GGA-PBEsol gives ScRhNiCd (F-43m, No. 216) a frequency of the lowest Γ-point optical mode (negative values denote imaginary frequencies) of 143.9 1/cm. PET-MAD-S 1.6 (machine-learned potential) predicts that Mg2ZnGa5 (Cmmm, No. 65) has a frequency of the lowest Γ-point optical mode (negative values denote imaginary frequencies) of 22.81 1/cm. HSE gives Ga2Se2Te (I41md, No. 109) (-2% strain applied along the [001] axis) a computed smallest valence-to-conduction band gap at the same k-point of 2.748 eV. r²SCAN gives LiSnBr3 (P21/m, No. 11) (remark: without LO-TO splitting) a top zone-centre optical mode of 329 1/cm. HSE12 gives HfNbCN (R3m) a volume per atom of 11.4 Å³ per atom. r²SCAN predicts that InGa2AlSb4 (I-4, No. 82) (+3% strain along [110], no Poisson relaxation) has a mean nearest-neighbor separation of 2.699 Å, a distance from indium to the closest atom in its first coordination shell of 2.831 Å and a longest In–neighbour distance in the first coordination sphere of 2.855 Å. SOGGA11-X gives Be2AsP7 (P1) (remark: doubtful: the step to a band edge, which was taken from another method's bands, may not hold here) a computed smallest valence-to-conduction band gap at the same k-point of 1.911 eV. HSE predicts that KBC (P63/mmc, No. 194) has a computed smallest valence-to-conduction band gap at the same k-point of 1.675 eV and a median optical excitation energy of 3.802 eV. HSE gives ordered In0.5Al0.5S (C2/c, No. 15) (remark: without LO-TO splitting) a top zone-centre optical mode of 509 1/cm. GGA-PBEsol predicts that NbTiGe2 (P2/m, No. 10) (in the HfTiGe2 lattice) has a density of states within about 0.2 eV of the Fermi energy of 0.567 states/eV per atom, an average Fermi velocity of 4.350 10⁵ m/s, an unscreened plasma energy averaged over polarisation directions of 4.696 eV and a ρ_0λ averaged over transport directions of 12.18 10⁻¹⁶ Ω m². GGA-PBEsol gives Al6PSb5 (Pmm2, No. 25) an average electron effective mass of 0.22 m0. HSE06+BSE predicts that sodium metaborate (I-42d, No. 122) has a binding energy E_bind of the lowest momentum-direct exciton of 1.064 eV, a spectral position of the lowest-energy bright exciton of 7.313 eV and a 589 nm refractive index with excitonic contributions included of 1.695. When NaBO2 (R-3c) is measured, the refractive index is 1.57 (at 589 nm, middle principal value). GGA-PBEsol gives Ga4AlAs3N2 (C2, No. 5) (at a pressure of 4 GPa) (remark: without LO-TO splitting) a top zone-centre optical mode of 621 1/cm. GGA-PBEsol predicts that Al4N3P (P3m1) has a Debye temperature from elastic constants of 700.0 K. GGA-PBEsol predicts that BeZn4Se3Te2 (Imm2, No. 44) (-0.5% strain applied along the [010] axis) has a computed smallest valence-to-conduction band gap at the same k-point of 1.223 eV. SevenNet-0 (machine-learned potential) gives Cu2Zn3O5 (R3m, No. 160) a bulk modulus of 127 GPa. GGA-PBEsol gives Zr6NiInGa (P-6, No. 174) a volume per atom of 20.1 Å³ per atom. GGA-PBEsol predicts that ordered Ga0.2Al0.8P (Imm2, No. 44) has an orientationally averaged effective hole mass (harmonic average) of 0.317 m0, a VRH shear modulus G of 46.96 GPa, an isotropic Young's modulus in the Voigt–Reuss–Hill (VRH) scheme of 119.3 GPa, a VRH Poisson's ratio of 0.270 and a hardness (Vickers, empirical estimate) of 7.091 GPa. r²SCAN50 predicts that post-perovskite magnesium metagermanate (Cmcm, No. 63) has a computed band gap of 8.36 eV. Experimentally, MgGeO3 (Pbca) has an optical gap of 5.68 eV (polycrystal, 295 K, diffuse reflectance). HSE gives MgCu2SiS2Se2 (Fmm2, No. 42) an average electron effective mass of 0.23 m0. HSE predicts that GdGaO3 (R-3c) (on the lattice of GdAlO3) has a frequency of the lowest Γ-point optical mode (negative values denote imaginary frequencies) of -59.58 1/cm. HSE12 gives In6GaPAs6 (R3m) a computed smallest valence-to-conduction band gap at the same k-point of 0.521 eV. PET-MAD-S 1.6 (machine-learned potential) gives rock-salt strontium telluride an E_f of -2.08 eV per atom. optB88-vdW predicts that Co2FeAl (Fm-3m) (-1.5% uniaxial strain along [111]) has a volume per atom of 11.4 Å³ per atom. r²SCAN predicts that MoNb4N5 (P-6m2, No. 187) has a density of states within about 0.2 eV of the Fermi energy of 0.215 states/eV per atom. OFR2 predicts that SrYAl4 (F-43m, No. 216) (under biaxial strain of +1% in the (110) plane, other dimensions fixed) has a density of states within about 0.2 eV of the Fermi energy of 0.573 states/eV per atom, a strain energy of 1.800 meV per atom and a mean biaxial stress (tension positive) of 1.587 GPa. PET-OMat-S (machine-learned potential) gives BaAu2SiSe4 (I222, No. 23) an E_f of -0.75 eV per atom. GGA-PBEsol gives In5PBi2Sb2 (R3m, No. 160) a volume per atom of 33.9 Å³ per atom. HSE gives Zr5Co (P4/mmm, No. 123) a frequency of the lowest Γ-point optical mode (negative values denote imaginary frequencies) of 65.08 1/cm. r²SCAN0 gives Ag2LiInBr2Cl4 (P1, No. 1) a computed band gap of 4.07 eV. r²SCAN gives orthorhombic ruthenium diboride (shear strain of +0.75% between the [001] and [100] directions) a mean nearest-neighbor separation of 1.931 Å, a distance from boron to the closest atom in its first coordination shell of 1.819 Å and a longest B–neighbour distance in the first coordination sphere of 1.885 Å. HSE predicts that CdGaAlSSe3 (P1, No. 1) has a frequency of the lowest Γ-point optical mode (negative values denote imaginary frequencies) of 66.66 1/cm.